* BaZrS₃(11-20) surface (#156), 6.7 Å film: GGA-PBEsol mean distance to the closest neighbouring atom 2.526 angstrom, film thickness measured between the outermost atomic centers 6.565 angstrom, separation of the closest pair of atoms 2.301 angstrom
* CrO₃ (#40), N substituting for O (N_O) (site 1 of 3), 16.7% N: revPBE net spin magnetization integrated over the cell 1 Bohr magnetons, largest local magnetic moment (spin contribution) 0.281 Bohr magnetons
* B4P3N (P-43m): SCAN calculated E_gap 0.75 eV
* wurtzite AlN(10-10) surface, 13.6 Å film: MS2 IP 5.71 eV; vs lab value: AlN (P63mc): ionisation energy 9.5 eV (air-exposed epitaxial film, unchanged after sputter and anneal, synchrotron ARUPS)
* MgCu2-type ScNi₂, Cu substituting for Ni (Cu_Ni), 25% Cu: GGA-PBE D(E) averaged from about 0.4 eV below to about 0.4 eV above EF 0.694 states/eV per atom
* CoPtGeSi(100) surface (#4), 4.8 Å film: GGA-PBE mean distance to the closest neighbouring atom 2.379 angstrom, film thickness measured between the outermost atomic centers 3.164 angstrom, separation of the closest pair of atoms 2.357 angstrom
* WO₂ (#160), 2D sheet, 1 layer: HSE06@PBE IP 6.79 eV
* HfTiN2 (P2/m), W substituting for Ti (site 2 of 2), 1 in 6: WC D(E) averaged from about 0.4 eV below to about 0.4 eV above EF 0.408 states/eV per atom
* anosovite-type Ta₃N₅(001) surface, 15.4 Å film: LDA IP 4.82 eV; vs lab value: Ta3N5 (orthorhombic, Cmcm): ionisation energy 6.2 eV (nanostructure, UPS)
* InVSe₄ (#10): GGA-PBE D(E) averaged from about 0.2 eV below to about 0.2 eV above EF 0.560 states/eV per atom, spin polarization near EF 35.83 %, largest local magnetic moment (spin contribution) 0.829 Bohr magnetons
* BAlAsBi(11-20) surface (#160), 3.9 Å film: PBE+D4 IP 4.92 eV
* LaY(11-20) surface (#156), 3.7 Å film: vdW-DF2 D(E) averaged from about 0.2 eV below to about 0.2 eV above EF 2.559 states/eV per atom